First-principles data

compound; symmetry; system; method; result; measured
A-site-ordered perovskite PrCu₃Mn₄O₁₂; -; -; Meep, on r2SCAN; "wire-grid extinction ratio at 193 nm 16.6 dB; wire-grid transmittance at 193 nm 32 %"; -
tetragonal zinc indium gallium selenide ZnInGaSe₄; I-4; -; r2SCANh; volume 26.0 Å³ per atom; -
monoclinic BaSe₂S; P2₁; temperature: 900, bands: hse06, carriers: electrons, doping: 19; phonons at Γ and the response to a field (r2SCAN); "static permittivity, as AMSET was given it 13.0; polar phonon's effective energy 18 meV"; -
tetragonal Ag₆Zn₇ intermetallic; I4/mmm; -; r²SCAN; "density 9.18 g/cm³; energy above competing phases 23 meV/atom; cohesive energy 2.14 eV/atom; states at Fermi level 0.24 per eV per atom"; -
tetragonal ordered Mg₀.₂₅Zn₀.₇₅S; I-42m; -; HSE; calculated band gap 3.56 eV; Mg0.25Zn0.75S (alloy, P63mc): band gap 3.95 eV (film, 300 K, optical transmission)
triclinic calcium manganese titanium oxide Ca₄MnTiO₈; P-1; -; r2SCAN+U; bulk modulus 147 GPa; -
cubic copper vanadium telluride Cu₃VTe₄; P-43m; -; phonons at Γ and the response to a field (r2SCAN); "static permittivity, as AMSET was given it 10.8; polar phonon's effective energy 13 meV"; -
rhombohedral tantalum vanadium carbide TaVC₂; R-3m; -; GGA-PBEsol; bulk modulus 328 GPa; -